Formula, Space group, Theory, Remark, Result, measured
CaPbSn2Cl8, #2, r2SCAN+rVV10, -, V_zz at the Ca nucleus -1.18 ×10²¹ V/m²; electric field gradient asymmetry η at the calcium nucleus 0.92; absolute value of the nuclear quadrupole coupling constant of calcium 1.17 MHz; highest NQR transition frequency for Ca 0.228 MHz; V_zz at the Pb nucleus 10.6 ×10²¹ V/m²; electric field gradient asymmetry η at the lead nucleus 0.44, -
Ni2RhTe4, #2, r²SCAN, -, Ni 3d partial density of states at the Fermi level per eV per Ni atom 0.60; Rh 4d partial density of states at the Fermi level per eV per Rh atom 0.35; Te 5s partial density of states at the Fermi level per eV per Te atom 0.025; Te 5p partial density of states at the Fermi level per eV per Te atom 0.34, -
ZnFeAlO4, #74, r2SCAN+U shifted to the HSE06 gap, -, optical absorption edge at 1 μm⁻¹ (direct transitions only) 3.43 eV; calculated energy difference ΔE (absorption onset minus band gap) 0.42 eV; optical absorption edge at 10 μm⁻¹ (direct transitions only) 4.66 eV; direct contribution to the absorption coefficient at 589 nm 0.00 per μm; ideal solar conversion efficiency of a 0.5 micron thick PV cell without phonon-assisted absorption 1.1 %, -
RhGe4, #152, r²SCAN, "metallic, and in good metals electrons carry most of the heat", κ_el at 300 K from the Wiedemann–Franz relation 6.1 W/(m K); B/G 2.00; longitudinal sound velocity 4.92 km s⁻¹; transverse sound velocity 2.70 km s⁻¹; Debye sound velocity v_D 3.01 km s⁻¹; θ_D 345 K; minimum phonon thermal conductivity 0.85 W/(m K), "Debye temperature 340 K (polycrystal, calorimetric, low-temperature specific heat)"
C11H8Cl3HgN3O, P-1, r2SCAN+rVV10, -, electron occupation of the 5d subshell per mercury atom 9.9; VBM-referenced center of mass of the occupied Hg 5d partial DOS -6.35 eV; electron occupation of the 2p subshell per carbon atom 2.6; VBM-referenced center of mass of the occupied C 2p partial DOS -5.24 eV; electron occupation of the 2p subshell per oxygen atom 4.6; VBM-referenced center of mass of the occupied O 2p partial DOS -3.25 eV, -
Zr2O, #162, r²SCAN, -, "intraband plasma frequency 2.54 eV; √⟨v_F²⟩ 3.54 ×10⁵ m/s; electrical resistivity times electron MFP 28.3 ×10⁻¹⁶ Ω m²; plasma frequency along the direction where it is lowest 1.93 eV; ω_p,max 3.46 eV; resistivity × MFP along the best axis 16.6 ×10⁻¹⁶ Ω m²", -
SrPtGa, Pnma, r²SCAN, -, Re ε_r at 633 nm wavelength 0.28; imaginary part of the relative permittivity at 633 nm 14, -
SrY2Mg3, #123, r²SCAN, -, volume-normalised absorption cross-section of a small spherical particle in water over 400–700 nm 25 μm²/μm³; volume-normalised absorption cross-section of a small spherical particle in water over 700–1350 nm 7.9 μm²/μm³, -
UNi2Ge2, #139, r²SCAN, -, magnetization M 0.0 Bohr magnetons per atom, -
BiMnRhO6, #102, r2SCAN+U, -, E_form -1.3 eV atom⁻¹, -
CsNa2PS4, #121, r2SCAN+rVV10, -, "hole effective mass in the ab plane 2.8 mₑ; m*_h,∥c 3.0 mₑ", -
RbTaSiS5, P-1, r2SCAN+rVV10, -, hole mass m_h at 12 degrees from [11−1] 0.89 mₑ; hole mass m_h at 5 degrees from [1−11] 1.3 mₑ; hole mass m_h at 20 degrees from [1−1−1] 3.0 mₑ, -
Sc4Ru3Ga, #166, r²SCAN, "metallic, and in good metals electrons carry most of the heat", B/G 2.59; longitudinal sound velocity 5.47 km s⁻¹; transverse sound velocity 2.76 km s⁻¹; Debye sound velocity v_D 3.10 km s⁻¹; θ_D 360 K; minimum phonon thermal conductivity 0.93 W/(m K), -
ScFeRu2C, #123, r²SCAN, -, electronic DOS at the Fermi energy 0.39 per eV per atom, -
Rb2LiPuI5, #36, r2SCAN+U, -, electron occupation of the 4p subshell per rubidium atom 6.0; VBM-referenced center of mass of the occupied Rb 4p partial DOS -12.76 eV; electron occupation of the 6d subshell per plutonium atom 1.4; electron occupation of the 5f subshell per plutonium atom 6.0; VBM-referenced center of mass of the occupied Pu 5f partial DOS -0.41 eV; electron occupation of the 5p subshell per iodine atom 5.5, -
ordered Zr0.25Ti0.75Ru, #47, r²SCAN, -, average net Bader charge per Zr atom 1.54 e; average net Bader charge per Ti atom 1.45 e; average net Bader charge per Ru atom -1.47 e, -